DFT results

With r²SCAN, we obtain for Tl4(CO3)F2 (Cm) a cell volume per atom of 20.0 Å^3/atom.
With r2SCAN+U, we obtain for MgV5O6 (#166) a cell volume per atom of 9.9 Å^3/atom.
With r2SCAN+U, we obtain for KLi2MnF6 (#147) a cell volume per atom of 11.5 Å^3/atom.
As measured, IrS2 (Pnma) has a volume of 16.54 Å³/atom (diffraction). With r2SCAN+rVV10, we obtain for IrS2 (#164) (nonmagnetic calculation) a cell volume per atom of 17.2 Å^3/atom.
Calculations on Th3O4S2 (#62) with r2SCAN+rVV10 yield a cell volume per atom of 16.8 Å^3/atom.
Calculations on K2P3 (Fmmm) with LAK yield a cell volume per atom of 28.6 Å^3/atom.
With PBE, we obtain for YIr2P2 (#139) a cell volume per atom of 15.8 Å^3/atom.
Calculations on Li2Cu(CN)3 (Cm) with r²SCAN yield a cell volume per atom of 13.1 Å^3/atom.
In the lab, NaCl (Fm-3m) shows a volume of 22.43 Å³/atom (diffraction). Calculations on NaCl (#140) with r²SCAN yield a cell volume per atom of 30.3 Å^3/atom.
Calculations on HgZnO2 (#119) with r²SCAN yield a cell volume per atom of 16.4 Å^3/atom.
With r²SCAN, we obtain for NaFe2OsO6 (#146) a cell volume per atom of 10.6 Å^3/atom.
Experiment gives CeIrSi (P213) a volume of 20.75 Å³/atom (diffraction). With PBE, we obtain for CeIrSi (#198) a cell volume per atom of 21.1 Å^3/atom.